DFT results

Q: What does HSE06 give for InAlP<sub>2</sub> [I-42d, no. 122] (biaxial ε<sub>∥</sub> = -1.5%, (001) plane)?
A: The unit-cell parameter a is 5.601 Å, the lattice constant c is 11.49 Å, the mass density is 3.753 g cm⁻³, the nearest-neighbor distance averaged over all atoms is 2.406 Å, the shortest In–X distance (X in the first shell) is 2.536 Å and the largest In–ligand distance in the first coordination shell is 2.536 Å.

Task: estimate the r2SCAN result for MgCd<sub>2</sub>S<sub>2</sub>Se [I-4m2, no. 119] (biaxial ε<sub>∥</sub> = +1.6%, (001) plane).
Answer: unit-cell parameter a 4.244 Å, lattice constant c 17.11 Å, mass density 4.227 g cm⁻³, nearest-neighbor distance averaged over all atoms 2.529 Å, shortest Mg–X distance (X in the first shell) 2.468 Å and largest Mg–ligand distance in the first coordination shell 2.468 Å

Task: estimate the r2SCAN result for Mg<sub>5</sub>SSe<sub>4</sub> [I4/mmm, no. 139] (biaxial ε<sub>∥</sub> = +0.75%, (001) plane).
Answer: unit-cell parameter a 3.865 Å, lattice constant c 26.96 Å, mass density 3.871 g cm⁻³, nearest-neighbor distance averaged over all atoms 2.664 Å, shortest Se–X distance (X in the first shell) 2.656 Å and largest Se–ligand distance in the first coordination shell 2.773 Å

Experimentally, CdTe (P63mc) has a = 4.57, c = 7.47 Å (hexagonal) and a density of 5.9 g/cm³ (wurtzite, 300 K).
Q: What does r2SCAN give for hexagonal cadmium telluride?
A: The unit-cell parameter a is 4.632 Å, the lattice constant c is 7.596 Å, the mass density is 5.648 g cm⁻³, the nearest-neighbor distance averaged over all atoms is 2.839 Å and the mean Cd–neighbor distance (4 nearest neighbors) is 2.840 Å.

Q: What does r2SCAN give for K<sub>3</sub>F<sub>2</sub>Br [Immm, no. 71]?
A: The unit-cell parameter a is 4.310 Å, the unit-cell edge length b is 5.237 Å, the lattice constant c is 13.40 Å, the mass density is 2.582 g cm⁻³, the nearest-neighbor distance averaged over all atoms is 2.702 Å and the shortest Br–X distance (X in the first shell) is 3.391 Å.

Task: estimate the r2SCAN result for W<sub>2</sub>Mo<sub>4</sub>C<sub>5</sub>Si [P3m1, no. 156].
Answer: unit-cell parameter a 2.929 Å, lattice constant c 17.87 Å, mass density 10.50 g cm⁻³ and nearest-neighbor distance averaged over all atoms 2.221 Å

Task: estimate the r2SCAN result for CdSiN2 [I-42d] (-0.75% biaxial strain in the (001) plane).
Answer: unit-cell parameter a 4.776 Å, lattice constant c 8.249 Å, mass density 5.949 g cm⁻³, nearest-neighbor distance averaged over all atoms 1.878 Å, shortest N–X distance (X in the first shell) 1.745 Å and largest N–ligand distance in the first coordination shell 1.745 Å

When unstrained VB2 (AlB2 type, P6/mmm) is measured, the density is 5.1 g/cm³ (X-ray density).
Task: estimate the r2SCAN result for vanadium diboride [R-3m, no. 166] (uniaxial strain ∥ [0001]: +0.8%).
Answer: unit-cell parameter a 2.928 Å, lattice constant c 20.18 Å, mass density 4.825 g cm⁻³, nearest-neighbor distance averaged over all atoms 1.874 Å, shortest B–X distance (X in the first shell) 1.691 Å and largest B–ligand distance in the first coordination shell 1.788 Å

Task: estimate the HSE06 result for Cu<sub>2</sub>MnSiSe<sub>4</sub> [I-42m, no. 121] (biaxial ε<sub>∥</sub> = +1.6%, (001) plane).
Answer: unit-cell parameter a 5.770 Å, lattice constant c 10.75 Å, mass density 4.880 g cm⁻³, nearest-neighbor distance averaged over all atoms 2.373 Å, shortest Se–X distance (X in the first shell) 2.299 Å and largest Se–ligand distance in the first coordination shell 2.605 Å

When unstrained SiP (Cmc21) is measured, the density is 2.4 g/cm³ (powder).
Q: What does r²SCAN+D3(BJ) give for silicon phosphide [P-3m1, no. 164] (biaxial ε<sub>∥</sub> = +1%, (0001) plane)?
A: The unit-cell parameter a is 3.555 Å, the lattice constant c is 7.542 Å, the mass density is 2.376 g cm⁻³, the nearest-neighbor distance averaged over all atoms is 2.268 Å, the shortest P–X distance (X in the first shell) is 2.268 Å and the largest P–ligand distance in the first coordination shell is 2.268 Å.

When AgInSe2 (α-NaFeO2 type, R-3m) is measured, a = 3.947, c = 19.884 Å (300 K, high-pressure phase, metastable at 1 bar). When unstrained AgInSe2 (chalcopyrite, I-42d) is measured, the density is 5.8 g/cm³.
Q: What does r2SCAN give for silver indium selenide [R-3m, no. 166] (uniaxial strain ∥ [1-100]: +1.5%)?
A: The unit-cell parameter a is 4.003 Å, the lattice constant c is 19.96 Å, the mass density is 6.929 g cm⁻³, the nearest-neighbor distance averaged over all atoms is 2.727 Å, the shortest Se–X distance (X in the first shell) is 2.719 Å and the largest Se–ligand distance in the first coordination shell is 2.975 Å.

Task: estimate the HSE06 result for Cu<sub>3</sub>AgCl<sub>4</sub> [I-42m, no. 121] (biaxial ε<sub>∥</sub> = +1.6%, (001) plane).
Answer: unit-cell parameter a 5.702 Å, lattice constant c 10.81 Å, mass density 4.160 g cm⁻³, nearest-neighbor distance averaged over all atoms 2.396 Å, shortest Cu–X distance (X in the first shell) 2.361 Å and largest Cu–ligand distance in the first coordination shell 2.378 Å

Task: estimate the r2SCAN result for SrIn<sub>2</sub>I<sub>4</sub> [C2/m, no. 12] (at a pressure of 2 GPa).
Answer: unit-cell parameter a 14.65 Å, unit-cell edge length b 4.674 Å, lattice constant c 10.05 Å, mass density 5.049 g cm⁻³, nearest-neighbor distance averaged over all atoms 3.176 Å and shortest In–X distance (X in the first shell) 3.103 Å

Q: What does r2SCAN give for TiRhCu [C2/c] (+1.5% biaxial strain in the (010) plane)?
A: The unit-cell parameter a is 4.794 Å, the unit-cell edge length b is 7.787 Å, the lattice constant c is 4.857 Å, the mass density is 8.422 g cm⁻³, the nearest-neighbor distance averaged over all atoms is 2.549 Å and the shortest Rh–X distance (X in the first shell) is 2.544 Å.

Task: estimate the r2SCAN result for GeSi<sub>5</sub>C<sub>2</sub> [Amm2, no. 38] (at a pressure of 1.5 GPa).
Answer: unit-cell parameter a 3.428 Å, unit-cell edge length b 6.953 Å, lattice constant c 10.03 Å, mass density 3.292 g cm⁻³, nearest-neighbor distance averaged over all atoms 2.067 Å and shortest Si–X distance (X in the first shell) 1.982 Å

Task: estimate the r2SCAN result for Mg3BeSeTeS2 [Cm] (+0.8% strain applied along the [010] axis).
Answer: unit-cell parameter a 14.71 Å, unit-cell edge length b 4.118 Å, lattice constant c 7.021 Å, mass density 3.081 g cm⁻³, nearest-neighbor distance averaged over all atoms 2.348 Å and shortest Te–X distance (X in the first shell) 2.493 Å

Task: estimate the r2SCAN result for Sc<sub>2</sub>S [P-3m1, no. 164].
Answer: unit-cell parameter a 3.541 Å, lattice constant c 5.746 Å, mass density 3.246 g cm⁻³, nearest-neighbor distance averaged over all atoms 2.563 Å, shortest S–X distance (X in the first shell) 2.563 Å and largest S–ligand distance in the first coordination shell 2.563 Å

Task: estimate the r2SCAN result for MgCdZn<sub>2</sub>S<sub>4</sub> [Cm, no. 8] (biaxial ε<sub>∥</sub> = +1.6%, (001) plane).
Answer: unit-cell parameter a 13.27 Å, unit-cell edge length b 3.991 Å, lattice constant c 6.766 Å, mass density 3.737 g cm⁻³, nearest-neighbor distance averaged over all atoms 2.384 Å and shortest Cd–X distance (X in the first shell) 2.527 Å

Task: estimate the PBEsol result for Pt2B [Pnnm].
Answer: unit-cell parameter a 4.242 Å, unit-cell edge length b 5.581 Å, lattice constant c 3.262 Å, mass density 17.25 g cm⁻³ and nearest-neighbor distance averaged over all atoms 2.148 Å

Q: What does r2SCAN give for HfTiGeSi3 [C2]?
A: The unit-cell parameter a is 4.969 Å, the unit-cell edge length b is 8.536 Å, the lattice constant c is 5.033 Å, the mass density is 6.853 g cm⁻³, the nearest-neighbor distance averaged over all atoms is 2.600 Å and the conventional-cell β is 119.5 °.

In experiments on HfPtSi (Pnma), a = 6.544, b = 3.88, c = 7.5 Å (X-ray diffraction, on the paper's own axes).
Q: What does PBEsol give for HfPtSi [Pnma, no. 62]?
A: The unit-cell parameter a is 6.519 Å, the unit-cell edge length b is 3.867 Å, the lattice constant c is 7.496 Å, the mass density is 14.12 g cm⁻³ and the nearest-neighbor distance averaged over all atoms is 2.546 Å.

When unstrained PbTe (Fm-3m) is measured, a = 6.46 Å (single crystal, 300 K) and the density is 8.16 g/cm³ (300 K).
Task: estimate the r2SCAN result for rocksalt lead telluride (uniaxial strain ∥ [111]: +2.4%).
Answer: unit-cell parameter a 6.554 Å, mass density 7.906 g cm⁻³, nearest-neighbor distance averaged over all atoms 3.277 Å, shortest Pb–X distance (X in the first shell) 3.277 Å, largest Pb–ligand distance in the first coordination shell 3.277 Å and ⟨ε<sub>⊥</sub>⟩ -0.786 %

Task: estimate the r²SCAN+D3(BJ) result for HfSnSe<sub>4</sub> [C2/m, no. 12].
Answer: unit-cell parameter a 6.557 Å, unit-cell edge length b 3.787 Å, lattice constant c 12.47 Å, mass density 6.576 g cm⁻³, nearest-neighbor distance averaged over all atoms 2.688 Å and mean Sn–neighbor distance (6 nearest neighbors) 2.700 Å

Q: What does r2SCAN give for Ni<sub>5</sub>SiAs [P4/mmm, no. 123] (uniaxial strain ∥ [001]: -0.5%)?
A: The unit-cell parameter a is 3.591 Å, the lattice constant c is 6.278 Å, the mass density is 8.134 g cm⁻³, the nearest-neighbor distance averaged over all atoms is 2.366 Å, the shortest Ni–X distance (X in the first shell) is 2.341 Å and the largest Ni–ligand distance in the first coordination shell is 2.539 Å.